Computed values

CuInSe$_2$ (copper indium selenide) (R$\bar{3}$m) (+3% (0001) biaxial strain) was studied in PBEsol+SOC, where its density of states within about 0.2 eV of the Fermi energy equals 0.500 states/eV per atom and its mean Fermi speed equals 4.294 10⁵ m/s.
ScMnGe (I4/mmm) was studied in r2SCAN, where its B$_0$ equals 82 GPa.
U$_3$ReO$_{12}$ (Im$\bar{3}$m) (+2.25% (110) biaxial strain) was studied in PET-OMat-S (machine-learned potential), where its strain energy per atom equals 10.04 meV/atom and its direction-averaged in-plane stress σ$_{ip}$ (positive for tension) equals 4.008 GPa.
Ca$_3$ScNSb$_2$ (Immm) was studied in MACE-MPA-0 (machine-learned potential), where its B$_0$ equals 53 GPa.
Ba$_2$SnSTe$_2$Se (Immm) was studied in HSE06, where its calculated VBM–CBM gap equals 0.00 eV.
FePd$_7$ (Fm$\bar{3}$m) was studied in HSE06 (remark: doubtful: it includes the strain energy of another functional's geometry), where its ΔH$_f$ equals -0.20 eV per atom.
K$_2$CaSnSe$_4$ (P2/m) was studied in HSE06, where its ΔH$_f$ equals -1.21 eV per atom.
Rn (P63/mmc) was studied in LDA (VWN), where its effective mass of electrons equals 0.36 m0.
Within r2SCAN, Ti$_2$Mo$_2$Ru (I4/mmm) (+2.4% strain along [100], no Poisson relaxation) is found to have an average nearest-neighbor distance of 2.683 Å, a shortest Ru nearest-neighbour distance of 2.693 Å and a distance from ruthenium to the furthest atom in its first coordination sphere of 2.693 Å.
Ba$_2$SrCaSe$_3$S (P1) was studied in N12, where its harmonic mean of the directional hole effective masses equals 0.521 m0.
SrCa5Ir2O12 (P1) was studied in HLE16, where its calculated VBM–CBM gap equals 0.85 eV.
Within rev-vdW-DF2, ZrTaSn$_2$S$_8$ (P2/m) (+2.4% (100) biaxial strain) is found to have a density of states within about 0.4 eV of the Fermi energy of 0.235 states/eV per atom, a strain energy per atom of 5.317 meV/atom and a direction-averaged in-plane stress σ$_{ip}$ (positive for tension) of 1.536 GPa.
Within PBEsol, Ti4WCu3 (P4/mmm) (-1.5% biaxial strain in the (100) plane) is found to have a magnetic moment per atom of 0.22 μ_B/atom.
Within MEAM (force field), Mn$_2$Fe$_3$Co$_2$ (Cm) ([010], [001] shear strain component = +5.4%) (remark: doubtful: this method may have relaxed the cell to another structure than the given one) is found to have a strain energy per atom of 4.860 meV/atom and a σ$_{shear}$ of 2.426 GPa.
Within r2SCAN, InGa$_3$Al$_2$As$_2$Sb$_4$ (P1) (+2% [010] uniaxial strain) is found to have a calculated VBM–CBM gap of 0.55 eV.
C6H16Ga2Cl4N2 (P-1) (on the lattice of C6H16Al2Cl4N2) was studied in HSE06+BSE, where its binding energy of the lowest zero-momentum exciton equals 1.860 eV, its first bright exciton energy E$_X$ equals 4.918 eV and its refractive index at 589 nm including excitonic effects equals 1.744.
TiFe$_5$ (F$\bar{4}$3m) was studied in r2SCAN (remark: doubtful), where its elastic constant C$_{44}$ equals 104.0 GPa, its max. atomic spin moment m$_s$ equals 3.115 μB, its ν (Hill average) equals 0.250, its longitudinal sound speed in the polycrystalline material equals 6.316 km/s, its polycrystalline transverse sound velocity equals 3.648 km/s and its elastic-constant Debye temperature T$_D$ equals 515.7 K.
CrRh$_4$CoAl$_2$ (P4/mmm) was studied in SevenNet-l3i5 (machine-learned potential), where its ΔH$_f$ equals -0.56 eV per atom.
Within BLYP, AuRhO$_2$ (R$\bar{3}$m) ([1$\bar{1}$00], [0001] shear strain component = +3.6%) (remark: doubtful) is found to have an effective mass of electrons of 0.48 m0.
LaPd$_5$ (F$\bar{4}$3m) was studied in HSE06 (remark: without LO-TO splitting), where its highest-frequency Γ mode without LO–TO splitting equals 272 cm⁻¹.
Within PET-OMat-S (machine-learned potential), Ba$_3$Fe$_2$PbO$_9$ (P$\bar{3}$m1) is found to have a Hill-averaged shear modulus G$_H$ of 66.41 GPa, a polycrystalline Young's modulus (Hill) of 164.6 GPa, an elastic constant C$_{11}$ of 196.2 GPa, an elastic constant C$_{12}$ of 61.98 GPa, an elastic constant C$_{13}$ of 58.38 GPa and an elastic constant C$_{33}$ of 198.0 GPa.
Ni$_3$AuSn$_2$ (P6/mmm) (P6/mmm ordering, 67% unlike pairs) was studied in r2SCAN, where its cell length a equals 5.233 Å, its lattice parameter c equals 4.216 Å, its ρ equals 10.14 g cm⁻³ and its average nearest-neighbor distance equals 2.597 Å.
As measured, LuNi5 (P6/mmm) has a volume of 13.39 Å³/atom (diffraction). Within PET-OMat-S (machine-learned potential), LuNi5 (P6/mmm) is found to have a cell volume per atom of 13.2 A^3/atom.
Nb$_2$TiWC$_4$ (P3m1) was studied in LDA, where its cell volume per atom equals 12.1 A^3/atom.